Calculated properties

WC predicts that orthorhombic Mg3SSe2 [Immm] (remark: doubtful) has a CBM effective mass of 0.30 m₀.

r2SCAN+rVV10 predicts that monoclinic C6H14O5 [C2] (under 3 GPa pressure) has a CBM effective mass of 2.73 m₀.

DFT-LDA gives trigonal KTlZn2P2 [P-3m1] a CBM effective mass of 0.30 m₀.

TASK predicts that a two-dimensional crystal of ordered W0.5Mo0.5O3 (both in-plane lattice constants changed by +1.6%) has a CBM effective mass of 0.70 m₀.

rev-vdW-DF2 gives trigonal Hf2SnS5Se [P3m1] a CBM effective mass of 0.50 m₀.

rVV10 gives orthorhombic C2Br3N [Cmc21] (under 3 GPa pressure) a CBM effective mass of 0.96 m₀.

WC predicts that rhombohedral KMg4As3 [R-3m] (lattice fixed to that of KMg4Sb3) (remark: doubtful: the gap is so narrow that the bands may be inverted) has a CBM effective mass of 0.07 m₀.

DFT (r2SCAN) gives monoclinic RbCuAg2Se2 [C2/m] a CBM effective mass of 0.42 m₀.

PBEsol+D3 predicts that monoclinic Cs3PSeS2 [Cm] (Cm configuration, 33% heteroatomic pairs) has a CBM effective mass of 0.63 m₀.

optB88-vdW predicts that 1T-PtS2 [P-3m1] (+4.5% shear strain between [11-20] and [0001]) (remark: doubtful) has a CBM effective mass of 0.27 m₀.

optB88-vdW gives rhombohedral Cu2InGaO4 [R-3m] a CBM effective mass of 0.45 m₀.

DFT (PBEsol) predicts that rhombohedral K2CdSnCl6 [R3] has a CBM effective mass of 0.45 m₀.

DFT (r2SCAN) predicts that ilmenite-type zinc metasilicate (+1.2% uniaxial strain parallel to [0001]) has a CBM effective mass of 0.36 m₀.

TASK gives tetragonal PbTiO3 [P4mm] (+0.75% shear strain between [110] and [001]) (remark: doubtful: the result may have an error that comes from the set-up or the analysis) a CBM effective mass of 1.10 m₀.

r2SCAN+rVV10 gives orthorhombic red lead (Pb3O4) [Pbam] (+0.5% (001) biaxial strain) a CBM effective mass of 0.53 m₀.

PBEsol+D3 gives cubic cuprous oxide (Cu2O) [Pn-3m] (shear strain of +2.25% between the [110] and [001] directions) a CBM effective mass of 0.91 m₀. Measurements on unstrained Cu2O (cuprite, Pn-3m) find an electron mass of 0.98 m_e (cyclotron resonance).

TASK predicts that monoclinic C5FeO5 [C2/c] (remark: doubtful) has a CBM effective mass of 4.83 m₀.

r2SCAN+D3(BJ) gives orthorhombic C12H8O4S4 [C2221] ((001) biaxial strain, ε∥ = +2.4%, ε⊥ = 0) a CBM effective mass of 2.00 m₀.

r2SCAN+D3(BJ) gives triclinic niobium pentaiodide (NbI5) [P-1] (under 4 GPa pressure) (remark: doubtful) a CBM effective mass of 1.38 m₀.

r2SCAN+SOC predicts that monoclinic C10H10At2N2Pd [C2/m] (remark: doubtful) has a CBM effective mass of 0.48 m₀.

DFT (PBEsol) predicts that cubic Sc2Ni2O7 [Fd-3m] has a CBM effective mass of 0.86 m₀.

DFT (r2SCAN) predicts that rhombohedral NaLi2Rh3O6 [R-3] has a CBM effective mass of 0.83 m₀.

MS1 gives monoclinic C6H2F4O2 [P21/c] a CBM effective mass of 0.62 m₀.

rVV10 gives C6H4ClNO [P21] (+2% biaxial strain in the (100) plane) (remark: doubtful) a CBM effective mass of 2.68 m₀.